DFT results

| Formula | Space group | System | experimental value | Functional | Remark | Result |
|---|---|---|---|---|---|---|
| perovskite potassium nickel trifluoride | - | - | ordered moment 2.2 μB (cubic, for Ni, 4.2 K) | PBE+U | - | largest atomic spin magnetic moment 1.855 μ_B |
| W2SSe3 | Pmn21 | -2.25% biaxial strain in the (001) plane | - | PBE+D3(BJ) | doubtful | static dielectric constant 13.0 |
| ordered In0.75Ga0.25Te | No. 6 | - | - | PET-MAD-S 1.6+D3(BJ) (machine-learned potential) | - | lowest Γ-point phonon frequency excluding acoustic modes (imaginary reported as negative) 35.29 cm^-1 |
| spinel LiTi2O4 | - | -0.75% biaxial strain parallel to (001) | unstrained LiTi2O4 (Fd-3m): volume 10.55 Å³/atom (diffraction) | PBEsol | - | mean atomic volume 10.3 Å^3/atom |
| Cu2ScGaO4 | No. 162 | - | - | MACE-MPA-0 (machine-learned potential) | - | mean atomic volume 12.3 Å^3/atom |
| calcite-type ScBO3 | R-3c | +2.4% shear strain between [0001] and [1-100] | - | PBEsol | doubtful: differences from other cells or methods may come from unequal k-meshes, smearings or other settings | static dielectric constant 14.5 |
| ordered Ga0.5Al0.5N | No. 156 | uniaxial strain ∥ [0001]: +1.5% | - | PBE | - | mean atomic volume 11.3 Å^3/atom |
| C15 ZrW2 | - | -2.4% biaxial strain parallel to (001) | - | EAM (force field) | without LO-TO splitting | top zone-centre optical mode 276 cm^-1 |